{"compound": "GaCo2Sr", "space_group": "Pmmn", "method": "r2SCAN", "energy of formation [eV/atom]": -0.13}
{"compound": "Pd2V5Nb5", "space_group": "Pmma", "system": "2/2 superlattice", "method": "PBEsol", "remark": "doubtful: two programs disagree under PBEsol", "extinction coefficient at 589 nm": 3.994}
{"compound": "ReMoB2", "space_group": "I-4m2", "system": "1 + 1 superlattice", "method": "PBEsol+DMFT", "largest lasting moment of a d shell in the paramagnet [μB]": 0.051, "largest instantaneous moment of a d shell [μB]": 1.714, "mass enhancement of the quasiparticles": 1.033}
{"compound": "VTaSi4", "space_group": "P4/mmm", "system": "1/1 superlattice", "method": "MACE-MPA-0 (machine-learned potential)", "energy of formation [eV/atom]": -0.42}
{"compound": "SnGaCuAuLa", "space_group": "P4/nmm", "system": "1/1 superlattice", "method": "WC", "density of states within about 0.4 eV of the Fermi level [states/eV per atom]": 0.489}
{"compound": "Au2PdCuPt2Ti2", "space_group": "P-4m2", "system": "2/2 superlattice", "method": "SevenNet-l3i5 (machine-learned potential)", "energy of formation [eV/atom]": -0.57}
{"compound": "VZnAl2", "space_group": "I-4m2", "method": "MS-PBEl", "density of states within about 0.4 eV of the Fermi level [states/eV per atom]": 0.560}
{"compound": "KRbGd2Se2S2", "space_group": "P2/m", "system": "1 + 1 superlattice", "method": "PBEsol+SOC", "largest spin moment on one atom [μB]": 6.734, "largest orbital moment on one atom, in size [μB]": 0.034}
{"compound": "cubic perovskite TiCaO3", "method": "PBEsol", "remark": "doubtful: two programs disagree under PBEsol", "extinction coefficient at 193 nm": 1.108}
{"compound": "SnInAu2", "space_group": "P-6m2", "system": "1/1 superlattice", "method": "WC", "energy of formation [eV/atom]": -0.14}
{"compound": "GaNiPt2", "space_group": "I4/mmm", "method": "HSE03", "density of states within about 0.4 eV of the Fermi level [states/eV per atom]": 0.392, "spin polarisation near the Fermi level [%]": -56.15, "largest spin moment on one atom [μB]": 1.197}
{"compound": "VSe2H", "system": "2D sheet, two monolayers in the same orientation, selenium above vanadium", "method": "TASK", "electron affinity [eV]": 4.14}
{"compound": "AgCaBa", "space_group": "Cmcm", "method": "PBEsol", "volume [Å³/atom]": 34.9}
{"compound": "Cu4Ge2Se3S3", "space_group": "Pmm2", "system": "2/2 superlattice", "method": "HSE06", "remark": "doubtful: it includes the strain energy of another functional's geometry", "energy of formation [eV/atom]": -0.37}
{"compound": "MoAs2", "space_group": "C2/m", "method": "HSE06", "theoretical band gap [eV]": 0.00, "measured": "band gap = 0 eV (a metal, no gap)"}
{"compound": "OsCoSn4", "space_group": "I422", "method": "r2SCAN-L", "density of states within about 0.4 eV of the Fermi level [states/eV per atom]": 0.642}
{"compound": "2H-WTe2", "method": "TASK", "theoretical band gap [eV]": 1.14, "measured": "WTe2 (1T' monolayer, Pmn21): band gap = 0.06 eV (monolayer, film, doped, ARPES)"}
{"compound": "CdAgCsSe2", "space_group": "I-4m2", "method": "r2SCAN", "mean electron mass [m_e]": 0.20}
{"compound": "LaBr2I", "space_group": "P2_1/m", "method": "LDA", "theoretical band gap [eV]": 2.83}
{"compound": "Pt3SrC", "space_group": "P4mm", "method": "PBEsol", "energy of formation [eV/atom]": -0.21}
{"compound": "Cr4NbHf", "space_group": "F-43m", "method": "WC", "density of states within about 0.4 eV of the Fermi level [states/eV per atom]": 0.795}
{"compound": "PdIrHf2Si2", "space_group": "P2_1/c", "system": "2/2 superlattice", "method": "HSE06", "energy of formation [eV/atom]": -1.16}
{"compound": "MnTaO2F4", "space_group": "P4/mmm", "system": "1/1 superlattice", "method": "PBEsol+DMFT", "largest lasting moment of a d shell in the paramagnet [μB]": 3.920, "largest instantaneous moment of a d shell [μB]": 3.992}
{"compound": "AgAu", "space_group": "P4/nmm", "system": "2 + 2 superlattice", "method": "r2SCAN", "density [g/cm³]": 14.36}